Calculated properties

Task: estimate the PBE result for RhTe2 [No. 58] (uniaxial strain ∥ [010]: -0.5%).
Answer: atomic volume 25.1 A^3/atom
In experiments on unstrained RhTe2 (Pa-3), the volume is 22.27 Å³/atom (diffraction).